compound, space group, case, method, result, measured
Fe5Sn7, I4mm, -, DFT-r2SCAN, energy of the cheapest swap of two unlike atoms 1.55 eV, -
2H-MoS2, P63/mmc, (0001) surface, band alignment in G0W0 (on r²SCAN's bands), ionisation energy by G0W0 at the most stable face 5.95 eV; electron affinity by G0W0 4.55 eV, "MoS2 (2H monolayer, P63/mmc): ionisation energy = 6.02 eV (monolayer, UPS); MoS2 (P63/mmc): electron affinity = 4 eV"